First-principles data

compound; symmetry; system; theory; remark; result; experiment
FeCo2Ni2; I4/mmm; (110) surface, 7.0 Å film; DFT-PBE; -; "mean distance to the nearest neighbour 2.420 Å; distance between the film's outermost nuclei 5.457 Å; shortest distance between two atoms 2.390 Å"; -
NaLi3Sb2Nb2O12; R3; -; DFT-PBE; -; volume 11.1 Å³ per atom; -
rhombohedral InScCdO4; R3m; neutral vacant In site, periodic cell with 28 atoms; PW91; -; "net spin moment of the cell 3 μB; largest spin moment on one atom 0.516 μB"; -
gamma-GaSe; R3m; -; DFT (LDA); -; computed smallest direct gap 0.526 eV; band gap = 2.1 eV (Photoluminescence)
(11-20) trigonal CdSiNSb surface; P3m1; slab thickness = 7.8 Å; SevenNet-0 (machine-learned potential); -; surface energy 0.28 J/m²; -
Heusler LiAg2Sn; Fm-3m; (110) surface, 6.9 Å film; DFT-PBEsol; -; computed band gap 0.00 eV; -
CuS2; Pa-3; (001) surface, 5.8 Å film; r2SCAN+D4; -; computed band gap 0.00 eV; bulk CuS2 (pyrite, Pa-3): band gap = 0 eV (a metal, no gap)
Fe3Co5Pt2; P4/mmm; Ir substituting for Co (8-fold site), 1 in 20; DFT-PBE; -; "density of states within about 0.4 eV of the Fermi level 0.860 states/eV per atom; spin polarisation near the Fermi level -53.66 %; net spin moment of the cell 71.34 μB; largest spin moment on one atom 2.814 μB"; -
MnPS3; C2/m; neutral S-on-P antisite, 30-atom cell; DFT (LDA); -; "computed widest gap near the Fermi level 0.204 eV; computed gap between filled and empty levels 0.204 eV"; undoped MnPS3 (monoclinic, C2/m): band gap = 3.0 eV
antifluorite Mg2Sn; Fm-3m; (111) surface, 7.9 Å film; DFT-PBE; -; ionization potential 3.53 eV; -
hcp Y; P63/mmc; -; DFT-r2SCAN; -; "density of states within about 0.2 eV of the Fermi level 1.810 states/eV per atom; mean Fermi velocity 2.829 10⁵ m/s"; -
tetragonal Zr2PbBaO6; P4/mmm; -; MACE-MPA-0+D3(BJ) (machine-learned potential); -; formation energy -3.04 eV per atom; -
hexagonal ScLa3Ge3; P-6m2; Ti incorporated on the Sc sublattice, on 1 of 4 sublattice sites; DFT-PBE; -; "lattice constant a 4.658 Å; lattice constant c 10.64 Å; mean distance from the doped site to its 3 nearest neighbours 2.594 Å; change in volume per atom -1.074 %"; -
trigonal In2SeS; P-3m1; 2D sheet, 2 monolayers; DFT-PBE; -; electron affinity 4.62 eV; -
MnBi2Te4; R-3m; sheet, 2 layers; PET-OMat-S+D3(BJ) (machine-learned potential); not the ground state; cleavage energy 0.41 J/m²; -
trigonal PbSr2Cs3Cl9; P-3m1; -; PET-OMAD-S (machine-learned potential); -; highest zone-centre vibration of the computed cell 268.8 cm⁻¹; -
InScZnO4; R3m; -; DFT-PBEsol; without LO-TO splitting; highest zone-center phonon frequency 622 cm⁻¹; -
(010) orthorhombic Ti2ZrN3 surface; Immm; slab thickness = 4.4 Å; DFT-r2SCAN; -; work function 2.51 eV; -
rhombohedral SbVC2; R3m; 2D sheet, layer number N = 1; PBE+D3(BJ); doubtful; electron affinity 5.26 eV; -
(111) cubic magnesium germanide surface; -; slab thickness = 3.7 Å; HSE06@PBE; -; computed smallest direct gap 1.098 eV; bulk Mg2Ge (antifluorite, Fm-3m): smallest direct gap = 1.64 eV (E0 transition at k = 0, tentative assignment, electroreflectance)
trigonal Ag3Ca2Li; P-3m1; -; PET-OMat-S (machine-learned potential); -; formation energy -0.25 eV per atom; -
(11-20) hexagonal AuScGe surface; P63mc; slab thickness = 6.5 Å; MACE-MPA-0 (machine-learned potential); doubtful: the cells may differ in a second way, such as a distortion that only some of them made, so their differences needn't come from the stated change; surface energy 1.21 J/m²; -
(11-20) indium nitride surface; -; slab thickness = 5.4 Å; DFT-PBE; -; electron affinity 4.82 eV; InN (P63mc): electron affinity = 5.8 eV
monoclinic Sb4Se3Te3; Pm; 2D sheet, layer number N = 1; HSE06@PBE; -; computed band gap 1.19 eV; bulk Sb2Se1.5Te1.5 (alloy): optical gap = 0.09 eV (optical properties)
hexagonal AlBNP; P-6m2; neutral vacant P site, 48-atom supercell, referenced to the pure elements; PET-OMat-S+D3(BJ) (machine-learned potential); -; formation energy 5.29 eV; -
triclinic Bi3SbTe6; P1; neutral Sb-on-Te antisite (site 3 of 6), 30-atom supercell, referenced to the pure elements; r2SCAN+D3(BJ); -; formation energy 0.93 eV; -
W2MoS3Te3; -; 2D sheet; DFT-PBE; doubtful; ionization potential 5.73 eV; -
rhombohedral Al10MoNb; R-3; Zn incorporated on the Al sublattice (next to 9 Al and 3 Nb), Zn doping level: 2.5%; DFT-PBEsol; -; density of states within about 0.4 eV of the Fermi level 0.263 states/eV per atom; -
tetragonal SnPbO2; P4/nmm; 2D sheet, 2 monolayers; DFT (LDA); -; electron affinity 3.91 eV; -
(001) orthorhombic TiLaGe2 surface; Cmcm; slab thickness = 4.1 Å; DFT-PBEsol; -; surface energy 1.41 J/m²; -
monoclinic TeSe; C2; neutral vacant Te site (site 2 of 2), periodic cell with 36 atoms; DFT-PBE; -; "mean outward shift of the defect site's first shell of neighbours 0.096 Å; largest shift of a host atom 0.944 Å"; -
trigonal Hf3S4Se2; P-3m1; Sb incorporated on the Se sublattice, on 1 of 8 sublattice sites; PBE+D3(BJ); -; substitution energy 2.42 eV; -